Formula	Symmetry	System	Theory	Theoretical band gap [eV]	expt.
TiReSeTe$_3$	P3m1	in the unit cell of TiZrSeTe$_3$	PBEsol+DMFT	0.0	-
KSbS$_2$	C2/c	[010] axis strained uniaxially by +0.75%	B1WC	2.4	unstrained KSbS2 (C2/c): band gap 1.67 eV (polycrystal, 300 K, database entry flagged as not calculated)
BaAlZn$_2$Ga$_2$	P$\bar{3}$m1	-	optB88-vdW	0.0	-
beryllium oxide	F$\bar{4}$3m	-	DD-RSH-CAM	10.9	BeO (wurtzite, P63mc): band gap 10.5 eV (approximate value)